We ran LDA on Mo3NbSe6Te2 (No. 156) (at 2 GPa) and found that its density of states within about 0.4 eV of the Fermi level is 0.294 states/eV per atom.
Experiment gives unstrained BaF2 (Fm-3m) a band gap of 10.5 eV. We ran HSE06 on barium fluoride (BaF2) (No. 129) (-1% uniaxial strain along [110]) and found that its calculated band gap is 8.5 eV.
We ran PET-OMat-S (machine-learned potential) on RuNi3Cu3Al (R3m) and found that its lowest optical phonon at the zone centre (negative if imaginary) is 95.12 cm⁻¹.
When AsBa2Br (No. 166) is calculated with EV93 (remark: doubtful), the hole mass (harmonic mean over directions) is 1.705 m_e.